DFT results

Task: estimate the DFT-PBE result for Al₃AsSb₂ (Imm2, #44) (-2% biaxial strain in the (001) plane) (remark: doubtful).
Answer: ε(0) 12.9

Task: estimate the DFT-PBEsol result for YScInN₃ (Cmmm, #65).
Answer: formation energy from the elements -1.42 eV per atom

Q: What does rigid-ion Morse (force field) give for SrCaTi₂O₆ (Fm3̄m, #225)?
A: The mean atomic volume is 11.7 Å³/atom.

Q: What does DFT-PBE give for ε-tantalum nitride (P6̄2m, #189)?
A: The near-Fermi-level density of states (DOS, window half-width ≈ 0.2 eV) is 0.099 states/eV per atom, the Drude plasma energy ħω_p averaged over directions is 3.195 eV, the ab-plane unscreened plasma frequency is 3.193 eV, the free-carrier plasma energy in the c direction is 3.197 eV, the ρ × λ (directional average) is 34.96 10⁻¹⁶ Ω m² and the in-plane ρ0 × λ (⊥ c) is 33.79 10⁻¹⁶ Ω m².

Q: What does PBEsol+D3 give for Cu₂AsBr (P3m1, #156)?
A: The near-Fermi-level density of states (DOS, window half-width ≈ 0.4 eV) is 0.409 states/eV per atom.

Task: estimate the DFT-PBEsol result for NaEuTl₂ (P4/mmm, #123).
Answer: DOS at EF 0.821 states/eV per atom and highest spin magnetic moment among all atomic sites 6.800 Bohr magnetons

Task: estimate the PET-OMat-S (machine-learned potential) result for ordered In₀.₅Al₀.₅As (P4/mmm, #123).
Answer: compression modulus 70 GPa

Task: estimate the r2SCAN+rVV10 result for FeAg₃ (Pm3̄m, #221) (remark: not the ground state).
Answer: near-Fermi-level density of states (DOS, window half-width ≈ 0.2 eV) 1.169 states/eV per atom, average electron speed at the Fermi level 2.952 10⁵ m/s, spin polarization P close to the Fermi level -74.71 % and highest spin magnetic moment among all atomic sites 3.226 Bohr magnetons

Task: estimate the DFT-PBE result for Sn₄GeS₃Te₂ (R3m, #160) (-1% biaxial strain in the (0001) plane).
Answer: elastic strain energy 1.196 meV atom⁻¹ and average in-plane normal stress (+ tensile, − compressive) -0.653 GPa

Q: What does PET-OMat-S (machine-learned potential) give for ZnVCrO₄ (Imma, #74)?
A: The compression modulus is 166 GPa.

Task: estimate the DFT-PBE result for CuGaSSe (Cc) (+2.4% biaxial strain in the (100) plane, other dimensions held).
Answer: nearest-neighbor distance averaged over all atoms 2.386 angstrom, minimum first-shell coordination distance d_min of Se 2.479 angstrom and d_max from Se to its first coordination shell 2.518 angstrom

Task: estimate the AM05 result for Ru2Co2Cu3Al7 (P4mm).
Answer: near-Fermi-level density of states (DOS, window half-width ≈ 0.4 eV) 0.411 states/eV per atom and highest spin magnetic moment among all atomic sites 0.001 Bohr magnetons

Q: What does DFT-PBEsol give for Ga₂AlN₃ (Immm, #71) (-1% uniaxial strain along [001])?
A: The calculated bandgap energy is 1.32 eV.
Experiment gives Ga2AlN3 (alloy, P63mc) a band gap of 4.09 eV (film, photoluminescence peak).

Q: What does vdW-DF give for Ge₂C₃ (R3m, #160)?
A: The near-Fermi-level density of states (DOS, window half-width ≈ 0.2 eV) is 0.125 states/eV per atom.

Q: What does DFT-r2SCAN give for BaAl₂HfO₆ (P4/mmm, #123) (at 2.5 GPa)?
A: The unit-cell edge length a is 3.727 angstrom, the lattice constant c is 7.416 angstrom, the ρ is 7.508 g cm⁻³, the nearest-neighbor distance averaged over all atoms is 1.987 angstrom, the minimum first-shell coordination distance d_min of Ba is 2.635 angstrom and the d_max from Ba to its first coordination shell is 2.838 angstrom.

Q: What does PET-OMat-S (machine-learned potential) give for Pb₂SnSeTe₂ (P3̄m1, #164)?
A: The mean atomic volume is 32.8 Å³/atom.

Q: What does GFN1-xTB (tight binding) give for ordered Si₀.₆₂₅Ge₀.₃₇₅ (P4̄3m, #215) (-2.25% uniaxial strain along [110], other dimensions held) (remark: without LO-TO splitting)?
A: The highest phonon wavenumber at q = 0 (without LO–TO splitting) is 435 cm⁻¹.

Task: estimate the DFT (LDA) result for ordered Hf₀.₅Zr₀.₅Se₂ (P3̄m1, #164).
Answer: formation energy from the elements -1.35 eV per atom

Task: estimate the LDA (VWN) result for ordered Hf₀.₅Ti₀.₅Ge (Cmmm, #65).
Answer: near-Fermi-level density of states (DOS, window half-width ≈ 0.2 eV) 0.483 states/eV per atom and average electron speed at the Fermi level 3.768 10⁵ m/s

Q: What does CHGNet 0.3.0 (machine-learned potential) give for V₂GeO₄F₂ (Pnma, #62)?
A: The mean atomic volume is 12.2 Å³/atom.
In the lab, it shows a volume of 11.33 Å³/atom (diffraction).

Task: estimate the DFT (LDA) result for MoSi2C3 (Imm2) (-2.25% uniaxial strain along [100]).
Answer: near-Fermi-level density of states (DOS, window half-width ≈ 0.2 eV) 0.387 states/eV per atom

Q: What does SevenNet-l3i5 (machine-learned potential) give for LiNbO3 (C2/m)?
A: The mean atomic volume is 12.9 Å³/atom.
When LiNbO3 (R3c) is measured, the volume is 10.62 Å³/atom (diffraction).

Q: What does GFN1-xTB (tight binding) give for SnSi₅ (P2₁/m, #11) (-1% biaxial strain in the (001) plane)?
A: The mean atomic volume is 23.1 Å³/atom.

Task: estimate the DFT (LDA) result for ordered GeS₀.₅Se₀.₅ (Pmm2, #25).
Answer: mean atomic volume 20.2 Å³/atom